1. YSc₂InN₄ (space group I4̄m2, no. 119): GW (G0W0 from PBE) computed smallest direct gap 1.573 eV
2. elpasolite Cs2LiLaCl6 (space group Fm-3m): GW (G0W0 from PBEsol) (remark: doubtful) computed smallest direct gap 10.39 eV
3. rutile-type ZrO₂: DFT (PBEsol) computed smallest direct gap 3.611 eV; vs experiment: ZrO2 (monoclinic, P21/c): smallest direct gap = 5.3 eV (electron energy loss spectroscopy)
4. Zn2SnSiO6 (space group R3), +2% biaxial strain in the (0001) plane: HSE06@PBE computed smallest direct gap 3.679 eV
5. Ag₅LiF₆ (space group P3̄m1, no. 164): r2SCAN meta-GGA computed smallest direct gap 0.803 eV
6. ordered Ga₀.₅Al₀.₅Sb (space group P3m1, no. 156), [11̄00] axis strained uniaxially by +1.5%: GW (G0W0 from PBE) computed smallest direct gap 0.691 eV
7. monoclinic HfO₂ (space group P2₁/c, no. 14): PBE0@PBE computed smallest direct gap 6.672 eV; vs experiment: smallest direct gap = 5.61 eV (monoclinic, powder, 300 K, diffuse reflectance)
8. 1T-HfS₂: PBE0 computed smallest direct gap 3.476 eV